| Compound | Symmetry | Case | Theory | Remark | Result | measured |
|---|---|---|---|---|---|---|
| Cu2CdSiS4 | Pmn21 | Sb(Cd), 1 in 4 | DFT-PBEsol | doubtful | calculated max. energy gap near EF 0.486 eV | undoped Cu2CdSiS4 (orthorhombic, Pmn21): band gap 2.45 eV |
| YInO3 | P63cm | Hf substituting for Y (site 2 of 2), 1 in 6 | DFT-r2SCAN | - | calculated max. energy gap near EF 2.493 eV; calculated HOMO-LUMO gap 0.000 eV | undoped YInO3 (P63cm): band gap 3.8 eV (powder, diffuse reflectance edge) |
| Si2N2O | Cmc21 | Ru substituting for Si, 12.5% Ru | r2SCAN+rVV10 | doubtful | calculated max. energy gap near EF 1.652 eV | - |
| TaO2F | Ima2 | W(Ta), 1 in 8 | DFT-HSE06 | doubtful: a missing or small moment may come from starting with too little spin, or none | calculated max. energy gap near EF 3.375 eV; calculated HOMO-LUMO gap 0.000 eV; total spin moment ms of the cell 0.000 μB; maximum local spin moment 0.000 μB | undoped TaO2F (Pm-3m): optical gap 4.1 eV (powder, diffuse reflectance) |
| AlSb | - | - | DFT-HSE06 | - | calculated max. energy gap near EF 1.841 eV; calculated HOMO-LUMO gap 1.841 eV | band gap 1.6 eV |
| MgCu2SiS4 | Pmn21 | Ag substituting for Cu, 25% Ag | TASK | - | calculated max. energy gap near EF 3.067 eV; calculated HOMO-LUMO gap 3.067 eV | undoped MgCu2SiS4 (Pmn21): band gap 3.2 eV (powder, UV/Vis/NIR diffuse reflectance) |
| Ag2HgBr2I2 | P2 | V(Br)^{×}, 28-atom cell | DSH | doubtful | calculated max. energy gap near EF 0.910 eV; total spin moment ms of the cell 1 μB; maximum local spin moment 0.244 μB | - |
| Ge7S3Se4 | Cm | Se(S)^{×} (site 1 of 3), 42-atom cell | DFT-r2SCAN | - | calculated max. energy gap near EF 0.285 eV; calculated HOMO-LUMO gap 0.285 eV | - |
| Mg4HfSnO8 | F-43m | - | DFT-HSE06 | - | calculated max. energy gap near EF 4.447 eV; calculated HOMO-LUMO gap 4.447 eV | - |
| In2Ga3As4Sb | I-4m2 | As(In)^{×}, 30-atom cell | HISS+SOC | - | calculated max. energy gap near EF 0.570 eV; calculated HOMO-LUMO gap 0.570 eV | - |
| Nb4Pt5Ge5 | P1 | - | DFT-HSE06 | - | calculated max. energy gap near EF 1.384 eV; calculated HOMO-LUMO gap 1.384 eV | - |
| PtS | P42/m | Hf(Pt) (site 1 of 3), 1 in 16 | DFT-HSE06 | - | calculated max. energy gap near EF 0.880 eV; calculated HOMO-LUMO gap 0.000 eV | undoped PtS (P42/mmc): band gap 0.64 eV (thermal gap) |
| PbSnSe2 | P-1 | - | SG4 | doubtful: the k-points may have missed a band edge, or a crossing of bands | calculated max. energy gap near EF 0.240 eV; calculated HOMO-LUMO gap 0.240 eV | - |
| FrCdCl3 | Pm-3m | Li substituting for Cd, 1 in 8 | DFT-HSE06 | - | calculated max. energy gap near EF 3.433 eV; calculated HOMO-LUMO gap 0.000 eV; maximum local spin moment 0.049 μB | - |
| AsP5 | - | neutral P vacancy (site 4 of 5) in a sheet, 30-atom cell | sX-LDA | - | calculated max. energy gap near EF 0.901 eV; calculated HOMO-LUMO gap 0.901 eV; total spin moment ms of the cell 1 μB; maximum local spin moment 0.341 μB | - |
| Mg3HgSe4 | Pmn21 | Cd(Hg), 1 in 4 | DFT-HSE06 | - | calculated max. energy gap near EF 2.633 eV; calculated HOMO-LUMO gap 2.633 eV | - |
| KBa2O6I | R-3 | - | DFT-PBEsol | - | calculated max. energy gap near EF 2.869 eV; calculated HOMO-LUMO gap 2.869 eV | - |
| InGaZnO4 | R3m | - | DFT-HSE06 | - | calculated max. energy gap near EF 2.967 eV; calculated HOMO-LUMO gap 2.967 eV | InGaZnO4 (R-3m): band gap 3.27 eV (powder, optical gap) |
| vacancy-ordered double perovskite K2TiCl6 | - | Cu(i)^{×}, 36-atom cell | TASK | - | calculated max. energy gap near EF 0.641 eV; calculated HOMO-LUMO gap 0.000 eV | - |
| wolframite-type MgWO4 | P2/c | Hf substituting for W, 1 in 8 | RS-DDH | - | calculated max. energy gap near EF 2.627 eV; calculated HOMO-LUMO gap 2.531 eV; total spin moment ms of the cell 2 μB; maximum local spin moment 0.798 μB | undoped MgWO4 (wolframite, P2/c): band gap 4.06 eV (direct, optical absorption) |
| 2H-YCuO2 | P63/mmc | - | TASK | - | calculated max. energy gap near EF 3.521 eV; calculated HOMO-LUMO gap 3.521 eV | YCuO2 (phase not stated): optical gap 3.5 eV |
| rorisite (CaFCl) | P4/nmm | - | DFT-HSE06 | - | calculated max. energy gap near EF 7.301 eV; calculated HOMO-LUMO gap 7.301 eV | - |
| SeS2 | P1 | - | HSE06+D3(BJ) | - | calculated max. energy gap near EF 2.228 eV; calculated HOMO-LUMO gap 2.228 eV | - |
| In3Ga4AlAs8 | Amm2 | H(i)^{×}, 32-atom cell | DFT-r2SCAN | - | calculated max. energy gap near EF 0.525 eV; calculated HOMO-LUMO gap 0.000 eV | - |
| MgZnO2 | P2/m | V(O)^{×} (next to 1 Mg and 5 Zn), 32-atom cell | CAM-B3LYP | - | calculated max. energy gap near EF 5.068 eV; calculated HOMO-LUMO gap 5.068 eV | Mg0.5Zn0.5O (alloy): band gap 4.5 eV (film, metastable solid solution) |
| SrBi2S4 | Cmcm | - | DFT-r2SCAN | - | calculated max. energy gap near EF 1.312 eV; calculated HOMO-LUMO gap 1.312 eV | - |
| Cd6HgS5Se2 | R3m | V(S)^{×} (site 4 of 5), 42-atom cell | revPBE0 | - | calculated max. energy gap near EF 1.916 eV; calculated HOMO-LUMO gap 1.916 eV | - |
| SnSi7Ge8 | P-4m2 | Al(Si) (site 3 of 4), 1 in 14 | DFT-HSE06 | - | calculated max. energy gap near EF 0.386 eV; calculated HOMO-LUMO gap 0.000 eV | - |
| YScGe2O7 | C2 | V(O)^{×} (site 3 of 4), 33-atom cell | DFT-r2SCAN | - | calculated max. energy gap near EF 3.801 eV; calculated HOMO-LUMO gap 3.801 eV | - |
| Cd2Zn3S2Te3 | Cm | Ga(Cd) (next to 4 Te), 1 in 6 | DFT-r2SCAN | doubtful: the moment doesn't fit the electron count, so bands are partly filled on this k-mesh | calculated max. energy gap near EF 0.491 eV; calculated HOMO-LUMO gap 0.000 eV | - |
| Cs3KAu2P2 | Pm | F(i)^{×}, 32-atom cell | EV93 | - | calculated max. energy gap near EF 1.108 eV; calculated HOMO-LUMO gap 0.019 eV | - |
| hexagonal InGaO3 | P63/mmc | Te substituting for Ga, 7.14% Te | DFT-HSE06 | doubtful: the k-mesh, or the interpolation on it, may be too coarse | calculated max. energy gap near EF 2.072 eV | undoped InGaO3 (β-Ga2O3 type, C2/m): band gap 3.3 eV (approximate) |